Calculated properties

monoclinic Ba2BiTaO6, +1.5% uniaxial deformation along [001] by HSE => calculated E_g^dir 3.470 eV, median ħω of optical transitions 8.499 eV, strain energy 1.757 meV per atom, uniaxial normal stress (compression negative) 2.598 GPa; vs experiment: Ba2BiTaO6 (R-3): band gap 3.2 eV (film, 40 nm, optical absorption)
C38H40Cl6N6O2S2 (space group P-1), at 0.5 GPa by HSE06+D3(BJ) => calculated E_g^dir 1.023 eV, direction-averaged hole mass m_h (harmonic mean) 0.894 m_0